Calculated properties

Ca₃NF₃ (Pm3̄m, No. 221) | PET-MAD-S 1.6 (machine-learned potential) | formation energy: -3.13 eV/atom
AlNi₂W (P4/mmm, No. 123) | DFT (PBEsol) | bulk modulus K: 222 GPa
InKLi₂Cl₆ (R3̄, No. 148) | DFT-LDA | theoretical Eg (direct): 3.771 eV
LaZnPO (R-3m) | HSE06 hybrid DFT | theoretical energy gap: 1.97 eV [observed: LaZnPO (P4/nmm): band gap 1.5 eV (approximate)]
ZnMg₃Si₂O₈ (Cm, No. 8), ε_[001] = +3%, uniaxial | r2SCAN meta-GGA | ΔE vs. the undeformed cell: 7.219 meV/atom | uniaxial normal stress (compression negative): 8.641 GPa
GaW₂Ti (P4/mmm, No. 123) | r2SCAN meta-GGA | volume: 15.5 A^3/atom
Al₃NiCo₂ (P4/mmm, No. 123) | HSE06 hybrid DFT (remark: without LO-TO splitting) | ω_max(Γ): 428 cm^-1
RuNiPd₈V₂ (C2/m, No. 12) | BEEF-vdW | DOS within ~0.4 eV of EF: 1.131 states/eV per atom
GaInPSb (P3m1, No. 156), applied [0001]–[11̄00] shear of +4.5% | MACE-MPA-0 (machine-learned potential) | ΔE vs. the undeformed cell: 3.826 meV/atom | shear stress τ: 0.954 GPa
NaAsSe₂ (R3̄m, No. 166) | DFT (PBEsol) | ε(0): 66.0
InAlP2 (R3m) | GFN1-xTB (tight binding) | volume: 23.9 A^3/atom
Al₂Ga₂In₃As₇ (I4̄m2, No. 119) | vdW-DF-cx (remark: doubtful: the gap is so narrow that the bands may be inverted) | directionally averaged hole effective mass (harmonic mean): 0.061 m_e
NiYP (P6₃/mmc, No. 194) | TPSS | formation energy: -1.24 eV/atom
Al₃GaAs₂P₂ (P3m1, No. 156) | HSE06 hybrid DFT (remark: without LO-TO splitting) | ω_max(Γ): 448 cm^-1
RhHfSi₂ (Pmn2₁, No. 31), lattice fixed to that of HfNiSi₂ | TM | DOS within ~0.2 eV of EF: 0.358 states/eV per atom
Pd2AuZn6 (P-62m) | DFT (PBEsol) | volume: 14.5 A^3/atom
Cr3Si-type PtNb₃ | MS0 | DOS within ~0.2 eV of EF: 1.243 states/eV per atom
ordered Sn₀.₅Ge₃.₅C (I4̄m2, No. 119), (100) biaxial strain, ε = +2% | DFT (PBEsol) | lowest Γ-point phonon frequency excluding acoustic modes (imaginary reported as negative): 27.58 cm^-1
IrAg7 (Fm-3m), +3% biaxial strain in the (001) plane | r2SCAN meta-GGA (remark: without LO-TO splitting) | ω_max(Γ): 179 cm^-1
PtSnS (Pca21) | PET-MAD-S 1.6 (machine-learned potential) | bulk modulus K: 115 GPa
GaAlP2 (Pmm2) | PET-MAD-S 1.6 (machine-learned potential) | volume: 20.4 A^3/atom
CrIr5 (Cmmm) | r2SCAN meta-GGA (remark: doubtful: two programs disagree under PBEsol) | net spin moment: 0.19 μB/atom
barium disilicide (BaSi₂) (P6/mmm, No. 191), (112̄0) biaxial strain, ε = -1% | M06-SX | volume: 24.5 A^3/atom [observed: unstrained BaSi2 (P6/mmm): volume 26.87 Å³/atom (diffraction)]
In₃As₂Sb (P3m1, No. 156) | DFT (PBEsol) | formation energy: -0.13 eV/atom
chalcopyrite cadmium silicon arsenide (I4̄2d, No. 122), applied [110]–[001] shear of +3% | HSE06 hybrid DFT (remark: without LO-TO splitting) | ω_max(Γ): 397 cm^-1
Ga₃Fe₂Mn (Cmmm, No. 65) | HSE06 hybrid DFT | formation energy: -0.16 eV/atom
Cd₃BeSe₄ (P4̄3m, No. 215) | r2SCAN+D4 | formation energy: -0.76 eV/atom
V2TeSe3 (P-3m1) | HSEsol | net spin moment: 0.39 μB/atom
ordered Zr₀.₇₅Ti₀.₂₅O₂ (P4̄3m, No. 215) | r2SCAN+D3(BJ)-ATM (remark: without LO-TO splitting) | ω_max(Γ): 746 cm^-1
Ga₅PtZr (P4/mmm, No. 123) | DFT (PBEsol) (remark: without LO-TO splitting) | ω_max(Γ): 235 cm^-1
Sc₂SbBi (P6₃/mmc, No. 194) | optB86b-vdW | volume: 26.1 A^3/atom
half-Heusler SnPdHf, (111) biaxial strain, ε = -1.2% | PBEsol on HSE06 bands+SOC | direction-averaged μe at 300 K: 234.9 cm2/V·s | electron mobility (strain-plane average, 300 K): 227.4 cm2/V·s | electron mobility perpendicular to the strained plane at 300 K: 249.8 cm2/V·s | isotropically averaged hole mobility (T = 300 K): 153.1 cm2/V·s | mean in-plane hole mobility at 300 K (plane of strain): 187.8 cm2/V·s | μh,⊥ (⊥ to strained plane, T = 300 K): 83.79 cm2/V·s